First-principles data

BeSeO4 (space group I-4)
functional: r²SCAN
magnetic moment: 0.0 μB/atom

Ag3Mg5Sb (space group P63/mcm)
functional: r²SCAN
width of the hyperbolic range of photon energy: 0.00 eV
chroma C*: 1
lightness L*: 92
redness a*: 0.00
yellowness b*: 0.00
least plasma energy over polarisations: 4.52 eV

In4Rh2Sc5 (space group Pbam)
functional: r²SCAN
density: 6.56 g/cm³
energy above competing phases: -4 meV/atom
cohesive energy: 4.46 eV/atom
states at Fermi level: 0.46 per eV per atom

V2O5 (space group C2/m), temperature: 300
functional: r2SCAN+rVV10
lattice thermal conductivity in r2SCAN with dispersion forces at 300 K in the best direction: 7.1 W/(m K)
lattice thermal conductivity in its worst direction at 300 K by the Boltzmann equation in r2SCAN: 0.89 W/(m K)
ratio of the lattice thermal conductivity in r2SCAN with dispersion forces at 300 K in the best direction to that in the worst: 8.0
mean lattice thermal conductivity with one isotope of each element at 300 K by the Boltzmann equation in r2SCAN: 4.35 W/(m K)
mean width of the phonons, as a share of their frequency, in r2SCAN with dispersion forces at 300 K: 2.8 %
share of the lattice thermal conductivity that is tunnelling between modes at 300 K by the Boltzmann equation in r2SCAN: 10 %

PbRb2GeCl6 (space group Pc)
functional: HSE
calculated least direct gap: 3.28 eV

Pt2Ge (space group I4/mmm), wavelength: 800, thickness: 10
functional: GGA-PBEsol
yellowness b*: 7
chroma C*: 7
share of sunlight that a flat surface absorbs: 36 %
transmittance of daylight through a film 10 nm thick: 30 %
width of the hyperbolic range of photon energy: 0.00 eV
contrast of the reflectance between polarisations at 800 nm: 31 points

TeO2 (space group P212121)
functional: r2SCAN, of the electrons alone
birefringence: 0.117
refractive index: 2.188
experimental value: TeO2 (phase not stated): refractive index = 2.26 (single crystal, at 630 nm, anomalous Bragg diffraction geometry); TeO2 (tellurite, Pbca): size of the birefringence = 0.35 (single crystal, at 671 nm)

Li11Si6As5Te22 (space group P1)
functional: r2SCAN+rVV10
magnetic moment: 0.0 μB/atom

beta-AuSe (space group C2/m)
functional: HSE
calculated band gap: 0.1 eV
experimental value: band gap = 0.6 eV (α, bulk)

Ga2InSe3 (space group C2/m)
functional: r2SCAN+rVV10
calculated Kane energy of the transition across the least direct gap: 2.65 eV

WHgO4 (space group C2/c)
functional: r²SCAN
magnetic moment: 0.0 μB/atom

TlCs3Cl4 (space group Fmm2)
functional: r²SCAN
hole mass in the heaviest direction: 4.393 mₑ
holes' distance to the next band at their edge: 1.04 eV
mean mass of the heavier carrier: 1.25 mₑ
ratio of the heavier carrier's mean mass to the lighter one's: 1.11

TiNaON (space group Pmmn)
functional: r²SCAN
electrons' least distance to the next band, among the states near their edge: 1.92 eV
holes' least distance to the next band, among the states near their edge: 1.09 eV
mean mass of the heavier carrier: 0.33 mₑ

antifluorite Mg2Ge (space group Fm-3m)
functional: HSE
formation energy: -0.3 eV/atom
experimental value: formation enthalpy = -120 kJ/mol (most negative of the published measurements)

HgRuCsAs (space group Pmmn)
functional: r²SCAN
volume: 30 Å³/atom

CaRuBH (space group P4/nmm)
functional: r²SCAN
density: 4.31 g/cm³
energy above competing phases: 7 meV/atom
cohesive energy: 4.74 eV/atom
states at Fermi level: 0.26 per eV per atom